Cs$_3$FCl$_2$ (P$\bar{3}$m1) / PBEsol (remark: doubtful: two programs disagree under PBEsol; without LO-TO splitting) / top zone-centre optical mode 176 cm-1
Na$_2$TlInF$_6$ (R3), under +4.5% shear between [0001] and [11$\bar{2}$0] / PBEsol (remark: without LO-TO splitting) / top zone-centre optical mode 457 cm-1
CdMgSTe (Pmm2), (100) biaxial strain, ε = -1.5% / PBEsol (remark: without LO-TO splitting) / top zone-centre optical mode 336 cm-1
TiCu$_5$ (F$\bar{4}$3m) / EAM (force field) (remark: without LO-TO splitting) / top zone-centre optical mode 390 cm-1
FrYTe$_2$ (P6$_3$/mmc) / r²SCAN (remark: without LO-TO splitting) / top zone-centre optical mode 188 cm-1
BiIn$_2$SbTe$_6$ (Cm), under +4.5% shear between [100] and [010] / rVV10 (remark: without LO-TO splitting) / top zone-centre optical mode 148 cm-1
Li$_2$SnO$_3$ (Cmmm) / PBEsol (remark: without LO-TO splitting) / top zone-centre optical mode 609 cm-1
rock-salt ScSe (Fm-3m), +2% biaxial strain in the (001) plane / r²SCAN (remark: without LO-TO splitting) / top zone-centre optical mode 248 cm-1
ZnTe (P6422), +6.75% shear strain between [0001] and [1-100] / HSE06 (remark: without LO-TO splitting) / top zone-centre optical mode 206 cm-1; vs expt.: unstrained ZnTe (zinc blende, F-43m): highest zone-centre phonon = 177 cm⁻¹ (single crystal, 300 K, off-resonance Raman)
C$_5$H$_3$ClN$_2$O$_2$ (P1) / HSE06+D3(BJ) (remark: without LO-TO splitting) / top zone-centre optical mode 3240 cm-1
L12 TiCo$_3$ (Pm$\bar{3}$m) / r²SCAN (remark: doubtful; without LO-TO splitting) / top zone-centre optical mode 302 cm-1
Mg$_2$CoSn (P6$_3$/mmc), +1% [11$\bar{2}$0] uniaxial strain / SevenNet-0 (machine-learned potential) (remark: without LO-TO splitting) / top zone-centre optical mode 288 cm-1
wurtzite BeS (P63mc) / PBEsol (remark: without LO-TO splitting) / top zone-centre optical mode 611 cm-1
Ti2CrN (R-3m), on the lattice of Zr2CrN / PBEsol (remark: without LO-TO splitting) / top zone-centre optical mode 476 cm-1
Hf$_3$Co$_2$Cu (P4/mmm) / SevenNet-l3i5 (machine-learned potential) (remark: without LO-TO splitting) / top zone-centre optical mode 142 cm-1
Mg$_3$TiRh$_4$ (P4/mmm) / PET-OMat-S (machine-learned potential) (remark: without LO-TO splitting) / top zone-centre optical mode 332 cm-1